Simulation summary

formula, symmetry, system, theory, remark, result, experiment
LiCoIrSi, F-43m, 1/1 SL, DFT-PBEsol, -, density of electronic states g(E) within roughly 0.4 eV on either side of the Fermi level 0.577 states/eV per atom; modulus of rigidity (Hill average) 119.1 GPa; Young's modulus E in the Hill approximation 302.4 GPa; highest Gamma-point phonon wavenumber of the calculated cell 541.8 cm-1; Poisson's ratio (Voigt–Reuss–Hill average) 0.270; longitudinal sound speed in the polycrystalline material 5.906 km/s, -
Ga2SbAs, P3m1, 3/3 SL, DFT-PBEsol, -, volume per atom 25.6 Å^3/atom, -
SiGeS4, I-4, 1 + 1 superlattice, DFT-HSE06, -, computed E_gap 3.71 eV, -
MnCo3Al4, P4/mmm, -, PET-OMat-S (machine-learned potential), -, volume per atom 11.9 Å^3/atom, -
MnP-type nickel monogermanide, -, -, vdW-DF, -, density of electronic states g(E) within roughly 0.4 eV on either side of the Fermi level 0.331 states/eV per atom, -
CsRbMgCdSb2, Pmm2, 1/1 SL, DFT-PBEsol, doubtful: the gap is so narrow that the bands may be inverted, hole effective mass m_h* harmonically averaged over directions 0.362 mₑ, -
Y4CdPdAg2, P4/mmm, 1/1 SL, DFT-PBEsol, -, ΔH_f -0.47 eV atom⁻¹, -
WIr4, I4/m, -, DFT-r2SCAN, -, volume per atom 14.6 Å^3/atom, -
LuHfMnNi2, Pmmm, 1/1 SL, DFT-PBEsol, -, net magnetization 0.56 Bohr magnetons per atom, -
TiMoS2TeSe, P3m1, 2/2 SL, r2SCAN+rVV10, -, volume per atom 21.1 Å^3/atom, -
VSi2 (vanadium disilicide), I4/mmm, -, MACE-MPA-0 (machine-learned potential), -, volume per atom 12.7 Å^3/atom, VSi2 (P6422): volume 12.82 Å³/atom (diffraction)
CuAgAs2S2, Pmc21, 1 + 1 superlattice, PET-OMAD-S (machine-learned potential), -, Debye temperature Θ_D from the average sound velocity 236.3 K, -
GeS2 (germanium disulphide), I-42d, -, HSEsol, -, computed E_gap 3.62 eV, GeS2 (phase not stated): band gap 3.4 eV
TaNbIr6, P-6m2, 1/1 SL, mBEEF, -, volume per atom 14.3 Å^3/atom, -
Pd2Pt2CoNi, P4mm, 1/1 SL, OFR2, -, computed E_gap 0.00 eV, -
TaSeS, Cm, -, r2SCAN+rVV10, doubtful: it includes the strain energy of another functional's geometry, ΔH_f -1.08 eV atom⁻¹, -
Cs2MoI6, P-3m1, -, DFT-PBEsol, -, density of electronic states g(E) within roughly 0.4 eV on either side of the Fermi level 0.424 states/eV per atom; spin polarisation of the electronic states near the Fermi level 85.96 %; maximum atom-resolved spin moment 1.635 μB, -
TaTiNbMo3, P2/c, 2/2 SL, PET-MAD-S 1.6 (machine-learned potential), -, volume per atom 16.6 Å^3/atom, -
NbS2H, -, "free-standing 2D crystal, 180°-twisted bilayer, S-on-S stacking", rev-vdW-DF2, -, ionization energy 6.59 eV, -
CsKAu2Cl8, C2, 1/1 SL, DFT-r2SCAN, doubtful, electron effective mass 6.76 mₑ, -
Cr2Ir2CoNi, Pm, 1/1 SL, DFT-r2SCAN, -, volume per atom 11.9 Å^3/atom, -
Mg4S2SeTe, P-4m2, -, AM05, -, computed E_gap 1.73 eV, -
UCuP2, P4/nmm, -, DFT-r2SCAN, -, density of electronic states g(E) within roughly 0.4 eV on either side of the Fermi level 0.599 states/eV per atom; spin polarisation of the electronic states near the Fermi level 75.14 %; maximum atom-resolved spin moment 2.184 μB, -
Nb5V5Pd2, Pmma, 2 + 2 superlattice, DFT-r2SCAN, -, density of electronic states g(E) within roughly 0.4 eV on either side of the Fermi level 1.018 states/eV per atom, -